{"compound": "CuOI", "space_group": "Pna21", "method": "HSE06+D3(BJ)", "volume [Å³ per atom]": 24}
{"compound": "Y2Zr2O7", "space_group": "C2/m", "method": "HSE06", "volume [Å³ per atom]": 16}
{"compound": "tetragonal Al5RhTi4", "space_group": "P4/mmm", "method": "r2SCAN+SOC", "volume [Å³ per atom]": 16}
{"compound": "C8H4N2", "space_group": "P21/c", "method": "rVV10", "volume [Å³ per atom]": 11, "experiment": "volume = 11.77 Å³/atom (293 K, diffraction)"}
{"compound": "Mg4ZnHgAs4", "space_group": "P3m1", "system": "-3% uniaxial strain along [0001]", "method": "PET-MAD-S 1.6+D3(BJ) (machine-learned potential)", "volume [Å³ per atom]": 20}
{"compound": "V2CAs2", "space_group": "R-3m", "system": "-0.75% biaxial strain in the (0001) plane", "method": "rev-vdW-DF2", "volume [Å³ per atom]": 15}
{"compound": "monoclinic Mo3S4Se2", "space_group": "Cm", "system": "biaxial ε∥ = +1.5%, (001) plane", "method": "HSE06+D3", "volume [Å³ per atom]": 19}
{"compound": "tetragonal Cu4Si", "space_group": "I4/m", "system": "uniaxial [110] strain of +0.5%", "method": "r2SCAN+D3(BJ)-ATM", "volume [Å³ per atom]": 11}
{"compound": "orthorhombic C2Cl4N3P", "space_group": "Cmcm", "system": "biaxial ε∥ = -0.5%, (001) plane", "method": "rVV10", "volume [Å³ per atom]": 19}
{"compound": "trigonal Co3Ir3Mo4", "space_group": "P3m1", "method": "r2SCAN", "volume [Å³ per atom]": 14}
{"compound": "CrIr3", "space_group": "Pm-3m", "method": "PET-OMat-S (machine-learned potential)", "volume [Å³ per atom]": 14}
{"compound": "Hf5Zn4Al", "space_group": "P4/mmm", "method": "r2SCAN", "volume [Å³ per atom]": 18}